HISS gives a sheet of Hf4VS8Se2 in Cm (1 layer) a highest spin moment of any atom of 1.121 μB. DFT-r2SCAN predicts that the Vac_O^× defect (next to 1 Mo) in TiV2MoO10 in No. 75 (calculated in a cell of 28 atoms) (remark: doubtful: differences from other cells or methods may come from unequal k-meshes, smearings or other settings) has a highest spin moment of any atom of 0.920 μB. DFT (LDA) predicts that a film with its surfaces parallel to the (110) planes of InMnI3 (thickness: approx. 8 Å, indexing: ordered cell) (remark: not the ground state) has a highest spin moment of any atom of 4.192 μB. DFT-HSE06 predicts that IrF4(100) in No. 43 (7.0 Å thick) has a highest spin moment of any atom of 1.536 μB. BEEF-vdW gives Cs2RhF4Cl2(100) in No. 139 (13.8 Å thick) a highest spin moment of any atom of 0.723 μB. DFT-PBEsol gives cubic double perovskite Ba2HoTaO6 a highest spin moment of any atom of 3.837 μB. DFT-PBEsol predicts that NbSb13Te21 in No. 146 has a highest spin moment of any atom of 1.668 μB. r2SCAN+rVV10 predicts that CuMnBiSe3(010) in No. 11 (7.9 Å thick) (remark: not the ground state) has a highest spin moment of any atom of 4.444 μB. Experimentally, KMnF3 (Pnma) has an ordered moment of 4.8 μB (for Mn, give or take 0.2, at 10 K, by neutron diffraction, on a powder). DFT-PBEsol gives KMnF3 in No. 62 (remark: not the ground state) a highest spin moment of any atom of 4.349 μB. mBEEF predicts that MoBr4 in C2/m has a highest spin moment of any atom of 0.942 μB. DFT-HSE06 predicts that ZnMoF6(11-20) in No. 148 (13.0 Å thick) has a highest spin moment of any atom of 1.279 μB. r2SCAN+D3(BJ)-ATM predicts that CaIr2O6(10-11) in No. 162 (9.9 Å thick) (remark: doubtful) has a highest spin moment of any atom of 0.864 μB. v2-sregTM gives Na substituting for Sn in Ruddlesden-Popper Ba2SnO4 in I4/mmm (1 in 5) (remark: doubtful: differences from other cells or methods may come from unequal k-meshes, smearings or other settings) a highest spin moment of any atom of 0.534 μB. r2SCAN+rVV10 predicts that NiBiAsO5 in No. 2 has a highest spin moment of any atom of 1.694 μB. DFT-r2SCAN predicts that Zr2TiVS8 in No. 164 has a highest spin moment of any atom of 1.341 μB. rMS-RPBEl predicts that the Mo_Sn defect in SrSnO3 in No. 74 (1-in-8 replacement) (remark: doubtful: differences from other cells or methods may come from unequal k-meshes, smearings or other settings) has a highest spin moment of any atom of 1.593 μB. DFT-r2SCAN gives Y substituting for W (site 2 of 2) in monoclinic WO3 in P21/c (1 in 8) a highest spin moment of any atom of 0.663 μB. DFT-HSE06 gives the Ru_Nb defect in KNaLaNbO5 in No. 129 (1-in-4 replacement) (remark: doubtful: differences from other cells or methods may come from unequal k-meshes, smearings or other settings) a highest spin moment of any atom of 1.633 μB. r2SCANh gives GdTl9Te6 in No. 87 a highest spin moment of any atom of 7.092 μB. HSEsol predicts that Li2UN2(11-20) in No. 164 (3.4 Å thick) has a highest spin moment of any atom of 1.250 μB. DFT-PBEsol gives Zr substituting for Cu in delafossite CuGaO2 in R-3m (14.3% Zr) (remark: doubtful: differences from other cells or methods may come from unequal k-meshes, smearings or other settings) a highest spin moment of any atom of 0.252 μB. DFT-r2SCAN gives a film with its surfaces parallel to the (010) planes of BaSr2FeO5 (roughly 12 angstroms thick, using the ordered phase's crystallographic axes, outermost oxygen atoms replaced by sulfur) a highest spin moment of any atom of 3.908 μB. r2SCAN+D3(BJ)-ATM gives MgVO3 in No. 63 a highest spin moment of any atom of 0.788 μB. r2SCAN+rVV10 gives CsVSe2 in No. 15 a highest spin moment of any atom of 1.875 μB.